Simulation summary

crystal	space group	case	theory	result	experiment
B-Nb2O5	No. 15	Zn_Nb, 1 in 8	DFT-r2SCAN	lattice constant a 12.84 Å; lattice constant b 4.936 Å; lattice constant c 5.567 Å; mean distance from the doped site to its 6 nearest neighbours 2.061 Å; change in volume per atom 1.329 %	-
MnCo2Sn	Fm-3m	Cd substituting for Sn, 25% Cd	DFT-PBEsol	lattice constant a 5.885 Å; mean distance from the doped site to its 8 nearest neighbours 2.575 Å; change in volume per atom -0.794 %	-
Y3Sc2InN6	No. 8	Pb_Y (site 2 of 3), 1 in 6	DFT-r2SCAN	lattice constant a 17.37 Å; lattice constant b 3.353 Å; lattice constant c 5.832 Å; mean distance from the doped site to its 6 nearest neighbours 2.466 Å; change in volume per atom 0.876 %	-
Ba5Pd2Au	Fmmm	-	DFT-r2SCAN	lattice constant a 12.01 Å; lattice constant b 12.01 Å; lattice constant c 16.05 Å	-
Ge2SSe	P3m1	Bi substituting for Se, 1 in 9	rVV10	lattice constant a 3.786 Å; lattice constant c 7.985 Å; mean distance from the doped site to its 3 nearest neighbours 2.809 Å; change in volume per atom 0.760 %	-
ε-HFeO2	No. 31	-	DFT-r2SCAN	lattice constant a 3.011 Å; lattice constant b 4.444 Å; lattice constant c 5.000 Å; density 4.410 g/cm³; mean distance to the nearest neighbour 1.398 Å; shortest distance between two atoms 1.008 Å	a = 2.994, b = 4.432, c = 4.937 Å (diffraction, on the paper's own axes); HFeO2 (α, goethite, Pnma): density 4.269 g/cm³ (at STP)
Ti3Ir2Sn3	P-62m	Hf substituting for Ti, 1 in 9	DFT-r2SCAN	lattice constant a 7.446 Å; lattice constant c 3.007 Å; mean distance from the doped site to its 12 nearest neighbours 2.944 Å; change in volume per atom 1.330 %	-
Ti2RhN	No. 166	P_N, 1 in 7	DFT-r2SCAN	lattice constant a 2.994 Å; lattice constant c 19.71 Å; mean distance from the doped site to its 6 nearest neighbours 2.291 Å; change in volume per atom 3.666 %	-
MnCo2Ge	Fm-3m	-	DFT-PBEsol	lattice constant a 5.653 Å; density 9.024 g/cm³; mean distance to the nearest neighbour 2.448 Å; mean distance from Ge to its 8 nearest neighbours 2.448 Å	a = 5.749 Å (Heusler)
CsBF4	No. 62	-	DFT-r2SCAN	lattice constant a 9.695 Å; lattice constant b 5.748 Å; lattice constant c 7.649 Å	a = 9.66, b = 5.895, c = 7.637 Å (diffraction, on the paper's own axes)
rutile (TiO2)	-	Ni_Ti, 1 in 16	DFT-r2SCAN	lattice constant a 4.578 Å; lattice constant c 2.947 Å; mean distance from the doped site to its 6 nearest neighbours 1.890 Å; change in volume per atom -1.032 %	-
CrGaF4	C2/c	Sn substituting for Ga, 1 in 6	DFT-r2SCAN	lattice constant a 12.51 Å; lattice constant b 4.931 Å; lattice constant c 5.467 Å; mean distance from the doped site to its 4 nearest neighbours 2.266 Å; change in volume per atom 1.008 %	-
VCoNi2Si5	No. 44	-	DFT-r2SCAN	lattice constant a 3.788 Å; lattice constant b 3.796 Å; lattice constant c 16.20 Å; density 5.241 g/cm³; mean distance to the nearest neighbour 2.308 Å; shortest distance between two atoms 2.295 Å	-
HfSnPtSe6	-	sheet	DFT-HSE06	lattice constant a 6.473 Å; height between the outermost atoms 3.020 Å	-
MgHgTe2	Pmn21	Cd substituting for Hg, 1 in 8	DFT-r2SCAN	lattice constant a 4.621 Å; lattice constant b 9.188 Å; lattice constant c 6.519 Å; mean distance from the doped site to its 4 nearest neighbours 2.838 Å; change in volume per atom -0.026 %	-
TaAu4	No. 12	-	DFT-PBEsol	lattice constant a 9.000 Å; lattice constant b 4.176 Å; lattice constant c 6.357 Å	-
In3B2As4Sb	No. 1	Ge_As (site 2 of 4), 1 in 16	DFT-r2SCAN	lattice constant a 3.938 Å; lattice constant b 5.651 Å; lattice constant c 10.79 Å; mean distance from the doped site to its 4 nearest neighbours 2.537 Å; change in volume per atom -0.192 %	-
PtAgO2	No. 10	-	DFT-r2SCAN	lattice constant a 6.245 Å; lattice constant b 3.091 Å; lattice constant c 6.356 Å	-
Ga2PAs	Cm	O substituting for P (site 1 of 2), under +2% of biaxial strain in the (010) plane ({110} on the underlying cubic axes), 12.5% O	DFT-PBEsol	lattice constant a 13.26 Å; lattice constant b 3.837 Å; lattice constant c 6.930 Å; mean distance from the doped site to its 4 nearest neighbours 2.161 Å; change in volume per atom -1.210 %	-
ordered In0.75Ga0.25As0.5Sb0.5	No. 5	Pb_In (site 2 of 2), 1 in 12	DFT-r2SCAN	lattice constant a 13.84 Å; lattice constant b 6.270 Å; lattice constant c 6.267 Å; mean distance from the doped site to its 4 nearest neighbours 2.885 Å; change in volume per atom 1.403 %	-
Hf3GeO8	P2/m	Y substituting for Hf (site 1 of 2), 1 in 6	DFT-HSE06	lattice constant a 4.735 Å; lattice constant b 3.200 Å; lattice constant c 9.602 Å; mean distance from the doped site to its 6 nearest neighbours 2.227 Å; change in volume per atom 3.104 %	-
Pt2Ge	No. 157	-	DFT-r2SCAN	lattice constant a 6.720 Å; lattice constant c 3.567 Å	-
Mg2CdZn3Te6	No. 1	-	DFT-r2SCAN	lattice constant a 4.436 Å; lattice constant b 7.302 Å; lattice constant c 11.83 Å	-
UNCl	No. 129	-	DFT-PBEsol	lattice constant a 3.815 Å; lattice constant c 6.970 Å	a = 3.979, c = 6.811 Å (PbFCl type)